HSE06 gives ordered Mg$_{0.375}$Hg$_{0.125}$Zn$_{0.5}$S [P3m1] a formation energy of -1.06 eV atom⁻¹.
PET-OMat-S (machine-learned potential) gives NaGeP [R3m] a formation energy of -0.30 eV atom⁻¹.
HSE06 predicts that Ca3ZnTaNbO9 [P3m1] has a formation energy of -2.82 eV atom⁻¹.
Experiment gives KAgC2N2 (P-31c) a formation enthalpy of -16 kJ/mol. r2SCAN predicts that KAgC$_{2}$N$_{2}$ [R-3m] has a formation energy of -0.09 eV atom⁻¹.
r2SCAN+D3(BJ) gives Y2Pd3ZnSi4 [P-4m2] a formation energy of -0.86 eV atom⁻¹.
Experiment gives YSn3 (Pm-3m) a formation enthalpy of -209.2 kJ/mol (calorimetry). PBEsol gives YSn$_{3}$ [I4/mmm] a formation energy of -0.48 eV atom⁻¹.
r2SCAN gives Ba$_{2}$RuFeSe$_{6}$ [Fm-3m] (remark: doubtful) a formation energy of -0.94 eV atom⁻¹.
LAK gives HfZr$_{2}$S$_{6}$ [P-31m] (remark: doubtful: it includes the strain energy of another functional's geometry) a formation energy of -1.83 eV atom⁻¹.
WC gives Fe$_{3}$Co$_{4}$Ga [P4/mmm] (remark: doubtful: it includes the strain energy of another functional's geometry) a formation energy of -0.12 eV atom⁻¹.
PBEsol predicts that Co$_{5}$Ni [Cmmm] has a formation energy of 0.01 eV atom⁻¹.
HSE06 gives Ta$_{4}$Nb$_{5}$ [I4/mmm] a formation energy of 0.00 eV atom⁻¹.
LDA predicts that Sr2MnBr6 [R-3] (remark: doubtful: it includes the strain energy of another functional's geometry) has a formation energy of -1.85 eV atom⁻¹.
revTPSS predicts that Pb$_{2}$CdBr$_{6}$ [P-31m] (remark: doubtful: it includes the strain energy of another functional's geometry) has a formation energy of -0.96 eV atom⁻¹.
WC gives CaIn$_{2}$ [R-3m] a formation energy of -0.27 eV atom⁻¹.
r2SCAN predicts that ScHf$_{2}$Cr$_{9}$ [R-3m] has a formation energy of 0.28 eV atom⁻¹.
vdW-DF-C09 gives BaMgSn$_{2}$O$_{6}$ [R3] (remark: doubtful: it includes the strain energy of another functional's geometry) a formation energy of -2.27 eV atom⁻¹.